{"compound": "CdZnTe2", "space_group": "R3m", "method": "PBE", "formation energy [eV per atom]": -0.44}
{"compound": "Nb2WMoS8", "space_group": "Pmm2", "system": "Se_S defect (next to 1 Nb and 2 W), 1 out of 16", "method": "r2SCAN+D3(BJ)", "density of states within about 0.4 eV of the Fermi level [states/eV per atom]": 0.397}
{"compound": "ZrNiSi2", "space_group": "Pmn2_1", "method": "PBE", "lattice constant a [Å]": 3.877, "lattice constant b [Å]": 5.718, "lattice constant c [Å]": 5.229, "density [g/cm³]": 5.905, "mean distance to the nearest neighbour [Å]": 2.465, "shortest distance between two atoms [Å]": 2.365}
{"compound": "yttrium monoaluminate", "space_group": "R32", "system": "N_O defect (next to 2 Al and 2 Y), dopant: N, 2.38%", "method": "r2SCAN", "calculated widest gap near the Fermi level [eV]": 2.790, "calculated gap between filled and empty levels [eV]": 1.483}
{"compound": "FeIn2S4", "space_group": "I41/amd", "system": "P substituting for S, 1 in 16", "method": "PBEsol", "lattice constant a [Å]": 7.426, "lattice constant c [Å]": 10.52, "mean distance from the doped site to its nearest neighbour [Å]": 2.260, "change in volume per atom [%]": 0.263}
{"compound": "InGaSb2", "space_group": "P3m1", "system": "(11-20) face, 6.7 Å thick", "method": "PBEsol", "electron affinity [eV]": 4.45}
{"compound": "antifluorite dimagnesium germanide", "system": "(311) face, 17.3 Å thick", "method": "HSEsol", "calculated band gap [eV]": 0.35, "measured": "bulk Mg2Ge (antifluorite, Fm-3m): band gap 0.54 eV (298 K)"}
{"compound": "NbWSe4", "space_group": "P-6m2", "system": "In_W defect, 1 out of 4", "method": "GFN1-xTB (tight binding)", "remark": "doubtful: it relaxed to a cell whose proportions differ from the given one's by over 8%", "density of states within about 0.4 eV of the Fermi level [states/eV per atom]": 0.793}
{"compound": "InGaSe2", "space_group": "P-3m1", "system": "sheet, 2 layers", "method": "PBE+D3(BJ)", "cleavage energy [J/m²]": 0.29}
{"compound": "ScInN2", "space_group": "Pmn2_1", "system": "C_N defect (next to 1 In and 3 Sc), 1 out of 16", "method": "r2SCAN+D3(BJ)-ATM", "remark": "doubtful: it includes the strain energy of another functional's geometry", "substitution energy [eV]": 4.20}
{"compound": "HfZrH4", "space_group": "Imma", "system": "Ta substituting for Zr (site 2 of 2), 1 in 4", "method": "r2SCAN", "substitution energy [eV]": 1.81}
{"compound": "K3TaNb2O9", "space_group": "Cm", "method": "HSEsol", "calculated widest gap near the Fermi level [eV]": 3.359, "calculated gap between filled and empty levels [eV]": 3.359}
{"compound": "Y2TaNbO8", "space_group": "P1", "method": "SevenNet-0 (machine-learned potential)", "volume [Å³ per atom]": 12.4}
{"compound": "rocksalt zinc(II) selenide", "method": "HSE06", "calculated band gap [eV]": 0.00, "measured": "ZnSe (F-43m): band gap 2.7 eV (bulk)"}
{"compound": "Y2AlSi2", "space_group": "Immm", "system": "Ga_Si defect, dopant: Ga, 10%", "method": "r2SCAN", "lattice constant a [Å]": 4.095, "lattice constant b [Å]": 5.699, "lattice constant c [Å]": 8.784, "mean distance from the doped site to its 3 nearest neighbours [Å]": 2.558, "change in volume per atom [%]": 0.638}
{"compound": "WMoGe2Si2", "space_group": "Amm2", "system": "(010) face, 4.6 Å thick", "method": "PBE", "surface energy [J/m²]": 1.81}
{"compound": "KAgAlF5", "space_group": "Pmmm", "method": "PBE", "remark": "doubtful: the cell and its end members may not have kept one structure", "energy of mixing from K2AlF5 and Ag2AlF5 in the P4/mmm structure [meV/atom]": -0.852}
{"compound": "germanium carbide", "system": "C_Ge (q = 0) defect in a sheet, cell size N_atoms = 32", "method": "PBE", "electron affinity [eV]": 3.18}
{"compound": "Sr2PdO3", "space_group": "Immm", "system": "(010) surface, 4.0 Å film", "method": "r2SCAN", "ionization energy [eV]": 3.43}
{"compound": "Pt2CdSn", "space_group": "P-6m2", "method": "PET-OMAD-S (machine-learned potential)", "elastic constant C44 [GPa]": 53.66, "Poisson's ratio (Hill average)": 0.398}
{"compound": "Al3InSb3N", "space_group": "R3m", "method": "MACE-MPA-0 (machine-learned potential)", "bulk modulus [GPa]": 63}
{"compound": "w-boron nitride", "system": "(11-20) face, 6.4 Å thick", "method": "HSE06@PBE", "electron affinity [eV]": 2.29, "measured": "BN (cubic, F-43m): electron affinity -0.3 eV"}
{"compound": "SrBiO2Cl", "space_group": "Cmcm", "system": "(100) surface, 8.5 Å film", "method": "r2SCAN+D3(BJ)", "electron affinity [eV]": 3.93}
{"compound": "Al4Sb3As", "space_group": "P-43m", "method": "HSE06", "remark": "doubtful: it includes the strain energy of another functional's geometry", "energy of mixing from AlSb and AlAs in the F-43m structure [meV/atom]": 27.95}
{"compound": "SbVN2Cl2", "space_group": "R3m", "method": "vdW-DF-C09", "remark": "doubtful: it includes the strain energy of another functional's geometry", "formation energy [eV per atom]": -0.67}
{"compound": "Cs2PtIBr3", "space_group": "Amm2", "system": "Se_I defect, 1 out of 4", "method": "PBEsol", "net spin moment of the cell [μB]": 1, "largest spin moment on one atom [μB]": 0.288}
{"compound": "SnGe3", "space_group": "R3m", "system": "Sb substituting for Ge (next to 4 Ge), under +0.5% of biaxial strain in the (0001) plane ({111} on the underlying cubic axes), 1 in 21", "method": "LDA", "density of states within about 0.4 eV of the Fermi level [states/eV per atom]": 0.147}
{"compound": "hexagonal-diamond Ge", "space_group": "P63/mmc", "method": "PBEsol", "lattice constant a [Å]": 4.007, "lattice constant c [Å]": 6.606, "density [g/cm³]": 5.252, "mean distance to the nearest neighbour [Å]": 2.458, "shortest distance between two atoms other than H [Å]": 2.458, "measured": "Ge (P63/mmc): a = 3.986, c = 6.577 Å (nanostructure, synchrotron X-ray diffraction); Ge (diamond, Fd-3m): density 5.36 g/cm³ (293 K)"}
{"compound": "calcium dichloride", "space_group": "Fm-3m", "system": "(111) face, 7.6 Å thick", "method": "HSE06@PBE", "ionization energy [eV]": 8.34}
{"compound": "B2 CoFe", "space_group": "Pm-3m", "system": "(110) surface, 6.0 Å film", "method": "PBEsol", "magnetic moment [μB per atom]": 2.25}
{"compound": "Fe2CoNi2", "space_group": "I4/mmm", "system": "(110) face, 7.0 Å thick", "method": "PBEsol", "mean distance to the nearest neighbour [Å]": 2.425, "distance between the film's outermost nuclei [Å]": 5.315, "shortest distance between two atoms [Å]": 2.401}
{"compound": "NbW2S6", "space_group": "Cm", "system": "2D slab, 2 layers thick", "method": "PBE+D3(BJ)", "cleavage energy [J/m²]": 0.63}